Calculated properties

Task: estimate the vdW-DF3-opt1 result for 1T-TiTe2 [P-3m1].
Answer: N(E) within ~0.2 eV of EF 0.484 states/eV per atom, mean carrier speed at the Fermi energy 4.316 10⁵ m/s, Voigt–Reuss–Hill shear modulus 24.19 GPa, polycrystalline Young's modulus (Hill) 59.80 GPa, elastic modulus C11 87.53 GPa and elastic modulus C12 23.82 GPa

Task: estimate the r2SCAN+SOC result for AsCW₃ [No. 63].
Answer: E_f 0.26 eV per atom

Task: estimate the PBEsol+DMFT result for CrNi6Sb [P4/mmm] (-0.8% uniaxial strain along [110]).
Answer: maximum PM-phase persistent d-shell moment 2.507 μB and largest instantaneous d-electron local moment 3.051 μB

Q: What does GGA-PBEsol give for Co₄SnU [No. 216]?
A: The E_f is -0.12 eV per atom.

Q: What does r2SCAN meta-GGA give for Li2MgC2O6 [R-3]?
A: The computed energy band gap is 5.20 eV.

As measured, Ag2O3Si (P212121) has a = 4.527, b = 7.108, c = 9.959 Å (diffraction, on the paper's own axes) and a density of 6070 kg/m³ (orthorhombic).
Task: estimate the r2SCAN meta-GGA result for Ag₂O₃Si [No. 19].
Answer: lattice parameter a 4.550 Å, unit cell dimension b 6.983 Å, length of lattice vector c 10.15 Å, calculated density 6.010 g/cm³, average nearest-neighbor distance ⟨dNN⟩ 1.821 Å and minimum first-shell distance around Ag 2.145 Å

Q: What does vdW-DF give for IrMn₃RhSe₈ [No. 8] (at 4 GPa) (remark: not the ground state)?
A: The computed energy band gap is 0.00 eV.

Task: estimate the GAM result for Au₂NiSn [No. 123].
Answer: elastic modulus C13 81.63 GPa, elastic modulus C33 136.1 GPa, elastic modulus C44 54.49 GPa, VRH Poisson's ratio 0.340, longitudinal sound speed in the polycrystalline material 3.359 km/s and transverse elastic wave velocity in the polycrystal 1.656 km/s

Q: What does SevenNet-0 (machine-learned potential) give for CdFGeKO₃ [No. 187] (remark: without LO-TO splitting)?
A: The ω_max(Γ) is 798 cm⁻¹.

Task: estimate the HSE06@PBE result for H₂KO₃PS [No. 8].
Answer: computed minimum direct energy gap 6.051 eV

Task: estimate the HSE06 hybrid DFT result for ordered Mg₀.₅Zn₀.₅Na₂SiSe₄ [No. 38] (at 2 GPa) (remark: doubtful).
Answer: reciprocal of the direction-averaged inverse hole effective mass 0.964 m₀

Experimentally, AlP (zincblende, F-43m) has a band gap of 2.4 eV (indirect).
Q: What does r2SCAN meta-GGA give for rock-salt AlP?
A: The computed energy band gap is 0.00 eV.

Q: What does r2SCAN meta-GGA give for CN₃Ti₂Zr₂ [No. 160] (+1.2% uniaxial strain along [0001])?
A: The lattice parameter a is 3.143 Å, the length of lattice vector c is 31.14 Å, the calculated density is 6.214 g/cm³, the average nearest-neighbor distance ⟨dNN⟩ is 2.202 Å, the minimum first-shell distance around Zr is 2.260 Å and the distance from Zr to its farthest first-shell neighbor is 2.305 Å.

Q: What does GGA-PBEsol give for MoNb₇ [No. 139]?
A: The calculated density is 9.021 g/cm³, the average nearest-neighbor distance ⟨dNN⟩ is 2.806 Å, the lattice parameter a is 4.593 Å, the length of lattice vector c is 13.03 Å and the mean Mo-site bond distance (CN = 8) is 2.799 Å.

Q: What does rMS-RPBEl give for ordered InP₀.₂₅Sb₀.₇₅ [No. 160] (-2.25% uniaxial strain along [0001])?
A: The N(E) within ~0.2 eV of EF is 0.048 states/eV per atom.

Q: What does GGA-PBEsol give for Cd₂Ni₃Pd₃ [No. 47]?
A: The N(E) within ~0.2 eV of EF is 1.029 states/eV per atom, the spin polarization P close to the Fermi level is -48.10 %, the Voigt–Reuss–Hill shear modulus is 52.70 GPa, the polycrystalline Young's modulus (Hill) is 143.1 GPa, the maximum site-projected spin moment is 0.526 μB and the VRH Poisson's ratio is 0.358.